Ti2Au3In3 in Amm2 (at 3 GPa) was studied in DFT-PBEsol, where its volume per atom equals 17.9 Å³/atom.

Within DFT (r2SCAN), TlKPb2I6 in P4/mmm (remark: doubtful: it includes the strain energy of another functional's geometry) is found to have an E_form of -0.96 eV/atom.

Within DFT (LDA), WMoSe4 in P-6m2 (+2.4% biaxial strain in the (0001) plane, other dimensions held) is found to have a strain energy per atom of 16.39 meV atom⁻¹ and a mean in-plane normal stress in the tension-positive convention of 5.299 GPa.

elemental ruthenium (biaxial ε∥ = -1.6%, (10-10) plane) was studied in GFN1-xTB (tight binding), where its minimum optical phonon frequency ω_min at the Γ point (imaginary modes negative) equals 166.8 1/cm.

Within DFT (r2SCAN), Cd4SnS3Te2 in I4mm (pressure: 1.5 GPa) is found to have a unit-cell parameter a of 4.124 Å, a c of 28.25 Å, a crystallographic density Dx of 6.358 g/cm³, a ⟨dNN⟩ of 2.663 Å, a minimum first-shell distance around Te of 2.925 Å and a largest Te–ligand distance in the first coordination shell of 2.940 Å.

W2MoReSe8 in P3m1 (+2% uniaxial strain along [1-100]) was studied in PBE+D3(BJ), where its average DOS within approximately ±0.4 eV of the Fermi level equals 0.252 states/eV per atom, its spin polarisation near the Fermi level equals 16.78 %, its max. atomic spin moment ms equals 0.379 μ_B, its strain energy per atom equals 2.897 meV atom⁻¹ and its uniaxial stress (tension positive) equals 2.593 GPa.

Within DFT-PBE, SnCdZn2O4 in Pm (remark: doubtful) is found to have a reciprocal of the direction-averaged inverse hole effective mass of 0.852 m₀.

Within DFT-PBE, Ga4N3As in Amm2 (pressure: 1.5 GPa) is found to have an average DOS within approximately ±0.2 eV of the Fermi level of 0.088 states/eV per atom.

Cd2ZnS3 in C2 (+1% biaxial strain in the (001) plane) was studied in PET-OMat-S+D3(BJ) (machine-learned potential), where its strain energy per atom equals 1.091 meV atom⁻¹ and its mean in-plane normal stress in the tension-positive convention equals 0.756 GPa.

Within AM05, Hf3ZrC4 in R-3m (-2.25% strain applied along the [0001] axis) is found to have an average DOS within approximately ±0.2 eV of the Fermi level of 0.143 states/eV per atom.

PbGeC2 in P-4m2 was studied in DFT (r2SCAN), where its reciprocal of the direction-averaged inverse hole effective mass equals 0.132 m₀.

Within DFT (r2SCAN), AlGaS2Te in Imm2 is found to have an E_form of -0.87 eV/atom.

zinc-blende cadmium monoxide was studied in PET-OMat-S (machine-learned potential), where its volume per atom equals 17.1 Å³/atom. As measured, CdO (Fm-3m) has a volume of 12.94 Å³/atom (diffraction).

Within DFT-PBE, Co3NiGeSi3 in R3 (biaxial ε∥ = +1%, (0001) plane) is found to have an average DOS within approximately ±0.2 eV of the Fermi level of 0.396 states/eV per atom.

Ca2PbSnO6 in P4/mmm was studied in DFT-PBEsol, where its crystallographic density Dx equals 5.997 g/cm³, its ⟨dNN⟩ equals 2.193 Å, its unit-cell parameter a equals 4.108 Å, its c equals 8.237 Å and its mean distance between the calcium site and the 12 closest atoms equals 2.908 Å.

SnSi3 in P-3m1 (biaxial ε∥ = -1.5%, (10-10) plane) was studied in PET-OMat-S (machine-learned potential), where its minimum optical phonon frequency ω_min at the Γ point (imaginary modes negative) equals 46.50 1/cm.

δ-AuSn in P63/mmc (-4.5% biaxial strain in the (11-20) plane) was studied in SCAN, where its volume per atom equals 21.5 Å³/atom. In experiments on unstrained AuSn (P63/mmc), the volume is 22.35 Å³/atom (diffraction).

Cd3SeTe2 in C222 (biaxial ε∥ = -1.5%, (100) plane) was studied in MACE-MPA-0 (machine-learned potential), where its volume per atom equals 29.9 Å³/atom.

manganese fluosilicate in P4/mmm (keeping the MgSiF6 lattice) was studied in DFT (LDA), where its average DOS within approximately ±0.2 eV of the Fermi level equals 0.097 states/eV per atom, its spin polarisation near the Fermi level equals 32.53 % and its max. atomic spin moment ms equals 4.429 μ_B.

BiAlH6 in Fm-3m was studied in PET-OMAD-S (machine-learned potential), where its volume per atom equals 14.1 Å³/atom.

Pb4S3Te in Cm was studied in DFT-PBEsol, where its mean distance between the lead site and the 4 closest atoms equals 2.928 Å.

HfAlC2 in P4/mmm was studied in PET-OMat-S (machine-learned potential), where its volume per atom equals 11.5 Å³/atom.

Within WC, an isolated sheet of ZrPtS2Se2 (uniaxially strained by +3% along a shortest lattice vector) is found to have a me* of 0.41 m₀.

Gadox (gadolinium oxysulphide) was studied in DFT (r2SCAN), where its net magnetization equals 2.80 μ_B/atom.

Within DFT-PBE, TiSnO4 in P63mc (remark: doubtful: it includes the strain energy of another functional's geometry) is found to have an E_form of -2.14 eV/atom.

Within DFT-PBEsol, Sc2InAl2N5 in C2/m (biaxial ε∥ = -1%, (010) plane) is found to have a volume per atom of 10.2 Å³/atom.

Within DFT-PBE, FeCoMnNi in Pmmm is found to have an average DOS within approximately ±0.2 eV of the Fermi level of 1.336 states/eV per atom, a spin polarisation near the Fermi level of 37.80 % and a max. atomic spin moment ms of 1.619 μ_B.

HfNb3Si4 in Pmmm was studied in PET-OMAD-S (machine-learned potential), where its E_form equals -0.44 eV/atom.

Within PET-OMat-S (machine-learned potential), MnRu3 in P4/mmm is found to have a minimum optical phonon frequency ω_min at the Γ point (imaginary modes negative) of 118.0 1/cm.

GeSi5N8 in I-4 (+1.6% biaxial (001) strain at constant perpendicular cell length) was studied in DFT-PBE, where its strain energy per atom equals 8.195 meV atom⁻¹ and its mean in-plane normal stress in the tension-positive convention equals 8.169 GPa.

Within PBE+D4, LiInBr2I2 in P2/m is found to have a calculated smallest valence-to-conduction band gap at the same k-point of 1.649 eV.

Within DFT (r2SCAN), BaCuRuAs2 in I-4m2 (biaxial ε∥ = +0.5%, (001) plane) is found to have a strain perpendicular to the (001) plane of -0.586 %.